Computed values

- Pb2ZrSnO6 (P4mm, #99): LDA volume 13.7 Å³/atom
- SnSi2O6 (C2, #5), uniaxial strain ε = +2% along [100]: rigid-ion Morse (force field) energy relative to the unstrained cell 0.878 meV/atom, uniaxial stress, positive in tension 1.032 GPa
- LaSbTe (P4/nmm, #129): PBE formation energy -1.28 eV/atom
- Mn4N (Pm-3m, #221), under biaxial strain of +1.2% in the (111) plane: PBE (remark: doubtful) net magnetic moment 0.30 μB/atom; vs measured: Mn4N (Pm-3m): net moment = 0.22 μB/atom (on a bulk sample)
- LaMn2Ag3 (P6/mmm): MACE-MPA-0 (machine-learned potential) elastic constant C44 40.61 GPa, Poisson's ratio (Hill average) 0.285, longitudinal speed of sound in a polycrystal 3.914 km/s, transverse speed of sound in a polycrystal 2.145 km/s, elastic Debye temperature 259.1 K
- YAg2 (I4/mmm, #139): MACE-MPA-0 (machine-learned potential) formation energy -0.34 eV/atom; vs measured: formation enthalpy = -79.8 kJ/mol (high-temperature direct synthesis calorimetry)
- LaBiS2Cl2 (R3m, #160), 6 GPa: MACE-MPA-0+D3(BJ) (machine-learned potential) volume 24.2 Å³/atom
- Pb2ZrTiO6 (P4/mmm, #123), Cmmm starting structure: MS2 energy relative to the P4/mmm structure 0.00 meV/atom